Within DFT (r2SCAN), IrMn3Hf2 [R-3m] (remark: not the ground state) is found to have a calculated energy gap of 0.00 eV.
hexagonal diamond elemental silicon [P6_3/mmc] (-0.75% (0001) biaxial strain) was studied in SCC-DFTB (tight binding), where its frequency of the lowest Γ-point optical mode (negative values denote imaginary frequencies) equals 125.1 cm⁻¹.
Within DFT (PBEsol), Rh3BaB2 [P6/mmm] is found to have a C33 of 398.5 GPa, a C44 of 85.62 GPa, a Poisson's ratio (Hill) of 0.279, a polycrystalline longitudinal elastic wave velocity vl of 5.917 km/s, a transverse sound velocity vt of the polycrystalline aggregate of 3.273 km/s and a Debye characteristic temperature from elastic data of 453.3 K.
Hf3NbCN3 [P4/mmm] was studied in DFT (r2SCAN), where its density of electronic states g(E) within roughly 0.2 eV on either side of the Fermi level equals 0.314 states/eV per atom.
silver dithionate [P2_1/m] was studied in DFT (PBEsol), where its frequency of the lowest Γ-point optical mode (negative values denote imaginary frequencies) equals -421.5 cm⁻¹, its average ε∞ equals 5.899 and its directionally averaged long-wavelength refractive index equals 2.429.
Within hybrid DFT (HSE06), InVSbF6 [P3] (+2% biaxial (0001) strain at constant perpendicular cell length) is found to have a max. atomic spin moment ms of 2.696 μB.
Within DFT (r2SCAN), NbTaSnS6 [Cm] is found to have a directional harmonic mean hole mass ⟨1/mh*⟩⁻¹ of 0.217 m₀.
Within DFT (r2SCAN), ordered AlP0.5Sb0.5 [R3m] (-3% (10-10) biaxial strain) is found to have an E(ε) − E(0) of 20.73 meV atom⁻¹ and an average in-plane stress (tensile positive) of -4.588 GPa.
CuPd2Nb [P4/mmm] was studied in TPSS, where its density of electronic states g(E) within roughly 0.2 eV on either side of the Fermi level equals 1.867 states/eV per atom and its average vF equals 1.995 10⁵ m/s.
Within PET-OMat-S (machine-learned potential), CrV5 [P4/mmm] (remark: doubtful: the cell is unstable against strain in DFT) is found to have a G_Hill of 14.05 GPa, a Hill-averaged Young's modulus of 41.08 GPa, a C11 of 269.1 GPa, a C12 of 135.1 GPa, a C13 of 133.3 GPa and a C33 of 261.3 GPa.
Within hybrid DFT (HSE06), Al2B3N5 [I-4m2] (+2% (100) biaxial strain) is found to have an atomic volume of 7.7 Å³/atom.
MoHfZr [P3m1] was studied in PET-OMAD-S (machine-learned potential), where its C44 equals 51.48 GPa, its Poisson's ratio (Hill) equals 0.378, its polycrystalline longitudinal elastic wave velocity vl equals 3.955 km/s, its transverse sound velocity vt of the polycrystalline aggregate equals 1.755 km/s and its Debye characteristic temperature from elastic data equals 220.9 K.
Within PET-OMAD-S (machine-learned potential), ordered GeS0.2Se0.2Te0.6 [Cm] (-2% (001) biaxial strain) is found to have a frequency of the lowest Γ-point optical mode (negative values denote imaginary frequencies) of 45.20 cm⁻¹.
Al2W2Ti [P4/mbm] was studied in MACE-MPA-0 (machine-learned potential), where its frequency of the lowest Γ-point optical mode (negative values denote imaginary frequencies) equals 76.54 cm⁻¹.
Within rigid-ion Morse (force field), Ba3Sr4O7 [Immm] (-3.6% uniaxial strain along [001]) is found to have an atomic volume of 18.4 Å³/atom.
Within LAK, As2S2Te [R3m] is found to have a CBM effective mass of 0.16 m₀.
CsH2I [Pmmn] (+2.4% biaxial (001) strain at constant perpendicular cell length) was studied in DFT (r2SCAN) (remark: without LO-TO splitting), where its highest Γ-point phonon frequency equals 4342 cm⁻¹.
BiIn2LaTe4 [P2/m] was studied in r2SCAN+SOC, where its calculated energy gap equals 0.00 eV.
GeSiCSn [Cc] was studied in hybrid DFT (HSE06), where its shortest Si–neighbor distance in the first coordination shell equals 1.923 Å and its largest Si–ligand distance in the first coordination shell equals 1.923 Å.
Within DFT (r2SCAN), cubic trisodium antimonide (+2.25% biaxial (001) strain at constant perpendicular cell length) is found to have a mean distance to the closest neighbouring atom of 3.271 Å, a shortest Sb–neighbor distance in the first coordination shell of 3.271 Å and a largest Sb–ligand distance in the first coordination shell of 3.271 Å.
Within MACE-MPA-0 (machine-learned potential), tetragonal scheelite bismuth vanadium tetraoxide [I4_1/a] (uniaxial [001] strain of +1%) is found to have an atomic volume of 13.2 Å³/atom. In the lab, unstrained BiVO4 (Pbcn) shows a volume of 13.44 Å³/atom (diffraction).
GaBAsSb [Pmm2] was studied in PET-MAD-S 1.6 (machine-learned potential), where its G_Hill equals 54.31 GPa, its Hill-averaged Young's modulus equals 132.3 GPa, its Poisson's ratio (Hill) equals 0.218, its HV (empirical estimate) equals 8.200 GPa, its polycrystalline longitudinal elastic wave velocity vl equals 5.166 km/s and its transverse sound velocity vt of the polycrystalline aggregate equals 3.101 km/s.
Within QSGW, Ca2SrTeO6 [R-3] is found to have a calculated Eg^dir of 7.539 eV.
AgIrSc2 [P4/mmm] was studied in MACE-MPA-0 (machine-learned potential), where its C44 equals 54.37 GPa, its Poisson's ratio (Hill) equals 0.324, its polycrystalline longitudinal elastic wave velocity vl equals 4.282 km/s, its transverse sound velocity vt of the polycrystalline aggregate equals 2.183 km/s and its Debye characteristic temperature from elastic data equals 275.2 K.